ordered Sn₀.₅Ge₀.₅ (R3̄m) (under biaxial strain of -1% in the (0001) plane) was studied in PET-OMat-S (machine-learned potential), where its volume equals 30.0 Å³/atom.

Within r2SCAN+SOC, PtRuCuAl3 (Pmm2) is found to have a volume of 16.1 Å³/atom.

Within HSE06 hybrid DFT, MgCrO₄ (P2₁/c) is found to have a volume of 23.8 Å³/atom. As measured, MgCrO4 (Cmcm) has a volume of 11.78 Å³/atom (diffraction).

Within PET-MAD-S 1.6 (machine-learned potential), Zr₂VN (Immm) is found to have a volume of 16.2 Å³/atom.

NaCu₃S₂ (P3̄m1) was studied in DFT-LDA (remark: doubtful: it relaxed to a cell whose proportions differ from the given one's by over 8%), where its volume equals 18.2 Å³/atom.

Within PET-OMat-S (machine-learned potential), HgTe (F-43m) (at 2 GPa) is found to have a volume of 35.1 Å³/atom. Experiment gives HgTe (F-43m) at ambient pressure a volume of 33.85 Å³/atom (diffraction).

Within MS-PBEl, rutile HfO2 (P42/mnm) (at 2.5 GPa) is found to have a volume of 12.4 Å³/atom. Experiment gives HfO2 (P21/c) at ambient pressure a volume of 11.53 Å³/atom (diffraction).

Within DFT (PBEsol), PdAu3 (I4/mmm) is found to have a volume of 16.3 Å³/atom.

NaSnCl₃ (R3c) was studied in DFT (PBEsol), where its volume equals 28.2 Å³/atom.

NbVCN (P-6m2) was studied in LAK, where its volume equals 10.6 Å³/atom.

Within r2SCAN meta-GGA, RbBeP (P6̄m2) is found to have a volume of 22.4 Å³/atom.

SnPbAuI₇ (P1) was studied in MACE-MPA-0+D3(BJ) (machine-learned potential), where its volume equals 38.3 Å³/atom.

Within DFT (PBEsol), In₂S₃ (Imm2) (uniaxial strain ε = +1% along [100]) is found to have a volume of 25.7 Å³/atom. Measurements on unstrained In2S3 (R-3c) find a volume of 21.83 Å³/atom (diffraction).

Within r2SCAN meta-GGA, CdS (C2) (remark: doubtful: this method may have relaxed the cell to another structure than the given one) is found to have a volume of 21.8 Å³/atom. As measured, CdS (F-43m) has a volume of 24.81 Å³/atom (diffraction).

Within PET-OMat-S (machine-learned potential), GeSi₅ (I4̄m2) (uniaxial strain ε = -1% along [110]) is found to have a volume of 20.8 Å³/atom.

Zr₄AlN₃ (Pm3̄m) was studied in DFT-LDA, where its volume equals 13.4 Å³/atom.

Within DFT-LDA, SrPdCuGe₂ (I4̄m2) (12 GPa) is found to have a volume of 16.5 Å³/atom.

Ti₆SeO₅ (P6̄2m) (under biaxial strain of -1% in the (101̄0) plane) was studied in DFT (PBEsol), where its volume equals 10.5 Å³/atom.

Y₃RuNi₂ (P4/mmm) was studied in r2SCAN meta-GGA, where its volume equals 19.3 Å³/atom.

Within DFT (PBEsol), chalcopyrite MgSiAs₂ is found to have a volume of 23.4 Å³/atom.

Within DFT (PBEsol), Cd₂ZnS₂Te (P3m1) is found to have a volume of 25.7 Å³/atom.

Within HSE06 hybrid DFT, YLuBiO2 (I4mm) is found to have a volume of 19.7 Å³/atom.

Within HSE06 hybrid DFT, CaCuTeF (P4/nmm) is found to have a volume of 19.1 Å³/atom.

LuTaSe4 (P2/c) was studied in DFT (PBEsol), where its volume equals 23.6 Å³/atom.